First-principles data

trigonal Ba3Mg4Zn2Sb6 (P31m)
functional: PBEsol
volume per atom: 30 A^3/atom

chalcopyrite AgAlSe2
functional: MACE-MPA-0+D3(BJ) (machine-learned potential)
volume per atom: 24 A^3/atom
experimental value: volume = 23.83 Å³/atom (diffraction)

tetragonal CaPt4Ge2 (P4_2/mnm)
functional: r2SCAN
volume per atom: 17 A^3/atom

monoclinic CoSi (P2_1/c)
functional: r2SCAN
volume per atom: 11 A^3/atom

orthorhombic Ag2SiTe3 (Imm2)
functional: PET-OMat-S (machine-learned potential)
volume per atom: 31 A^3/atom

ScFe5 (P6/mmm)
functional: r2SCAN
remark: doubtful
volume per atom: 14 A^3/atom

orthorhombic V3Ru5 (Pbam)
functional: r2SCAN
volume per atom: 13 A^3/atom

monoclinic CoPt2Al4 (C2/m)
functional: PBEsol
volume per atom: 15 A^3/atom

monoclinic PtNb2S4Se2 (C2/m)
functional: r2SCAN+D3(BJ)
volume per atom: 20 A^3/atom

Sr3Ca4 (I4/mmm)
functional: PET-MAD-S 1.6 (machine-learned potential)
remark: doubtful: it relaxed to a cell whose proportions differ from the given one's by over 8%
volume per atom: 48 A^3/atom

orthorhombic Y2PTe (Cmcm)
functional: PET-MAD-S 1.6 (machine-learned potential)
volume per atom: 26 A^3/atom

monoclinic Co4As3PS4 (Cm)
functional: PBEsol
volume per atom: 14 A^3/atom